Compound; Space group; System; Theory; Remark; Result; measured
Hf₄S₄Se₃Te; P3m1; O_S (site 1 of 4), 1 out of 12; r²SCAN+D3(BJ); -; "a-axis lattice constant 3.691 Å; lattice constant c 24.53 Å; average nearest-neighbor distance at the 3-coordinate dopant site 2.113 Å; atomic volume change ΔΩ/Ω0 -1.099 %"; -
Sr₃InAlSi₂; Imm2; (010)-oriented surface, film thickness 4.8 Å; DFT-PBEsol; -; surface formation energy 0.77 J/m²; -
chalcopyrite ZnSnAs₂; -; Mn_Sn, 1 out of 10; MACE-MPA-0 (machine-learned potential); -; substitutional energy 0.89 eV; -
Ir₃Si; I4/mcm; -; HISS; -; average DOS within approximately ±0.4 eV of the Fermi level 0.338 states/eV per atom; -
Mg₂Pb₃Se₃Te₂; Imm2; -; DFT-r2SCAN; -; "a-axis lattice constant 4.254 Å; unit-cell edge length b 6.155 Å; lattice constant c 21.62 Å; crystal density 6.820 g/cm^3; average nearest-neighbor distance 2.923 Å; mean bond length at the Te site for 6-fold coordination 3.120 Å"; -
beta-FeSO₄; -; neutral Liᵢ, 48-atom cell, chemical potentials of the pure elements; SOGGA; doubtful: it includes the strain energy of another functional's geometry; defect formation energy -1.34 eV; -
Ni2Cu7; P-62m; -; EAM (force field); -; compression modulus 133 GPa; -
Zr₃Ti₃Ge₂P; P6̄2m; neutral Bᵢ, 27-atom cell, chemical potentials of the pure elements; MACE-MPA-0 (machine-learned potential); -; defect formation energy 0.84 eV; -
Zr2S; P-3m1; Cl substituting for S, 1 in 9; DFT-r2SCAN; -; average DOS within approximately ±0.4 eV of the Fermi level 0.447 states/eV per atom; -
BaMg2Bi2; I4/mmm; neutral Ba vacancy, 45-atom cell, from the pure elements; DFT-HSE06; doubtful: it includes the strain energy of another functional's geometry; defect formation energy 3.36 eV; -
Mo₂CuAl₉; P312; neutral V_Mo (next to 12 Al), 36-atom cell, chemical potentials of the pure elements; r²SCAN+SOC; doubtful: it includes the strain energy of another functional's geometry; defect formation energy 3.10 eV; -
CoSn4; I41/acd; (110) surface, 8.7 Å film; DFT-PBEsol; -; "average nearest-neighbor distance 2.605 Å; height difference between the highest and lowest nuclei in the film 7.543 Å; minimum interatomic distance 2.493 Å"; -
W₃MoS₄Te₄; -; Se_S (site 2 of 2) in a sheet, 1 out of 12; HISS; -; electron affinity (EA) 3.64 eV; -
NbMo₃S₄Se₄; Cm; isolated sheet, 2-layer stack; DFT-r2SCAN; -; work function Φ 5.76 eV; -
Pt₄B; R3̄m; (0001)-oriented surface, film thickness 10.5 Å; MACE-MPA-0 (machine-learned potential); -; surface formation energy 1.23 J/m²; -
CoPt₂Ni₃; P3̄m1; -; DFT-HSE06; doubtful: it includes the strain energy of another functional's geometry; ΔEf -0.24 eV atom⁻¹; -
TaGe2; Fmmm; -; DFT-HSE06; -; mean atomic volume 16.0 Å³ per atom; TaGe2 (P6222): volume 15.79 Å³/atom (diffraction)
TaNb₂WS₈; Imm2; -; MS-B86bl; -; average DOS within approximately ±0.4 eV of the Fermi level 0.537 states/eV per atom; -
Hf₃NbCN₂; I4mm; (100)-oriented surface, film thickness 9.0 Å; r²SCAN+SOC; doubtful: it includes the strain energy of another functional's geometry; surface formation energy 1.72 J/m²; -
Cs₂LiCrBr₆; P3̄m1; (101̄0)-oriented surface, film thickness 19.3 Å; DFT-r2SCAN; -; highest spin moment of any atom 3.035 μB; -
NbMo₂SSe₅; -; neutral Nb_Mo (next to 6 Se) in a sheet, 27-atom supercell; DFT-HSE06; doubtful: the k-points may have missed a band edge, or a crossing of bands; work function Φ 5.63 eV; -
LiCa₄Sc₃; Cmmm; -; DFT-PBEsol; -; "crystal density 2.068 g/cm^3; average nearest-neighbor distance 3.344 Å; a-axis lattice constant 7.987 Å; unit-cell edge length b 11.06 Å; lattice constant c 5.491 Å; mean bond length at the Ca site for 8-fold coordination 3.407 Å"; -
Y8Zn2In; C2/m; (110) surface, 14.4 Å film; optPBE-vdW; -; average DOS within approximately ±0.2 eV of the Fermi level 1.189 states/eV per atom; -
MnAu₃; P6₃/mmc; (0001)-oriented surface, film thickness 11.7 Å; DFT-HSE06; not the ground state; work function Φ 4.85 eV; -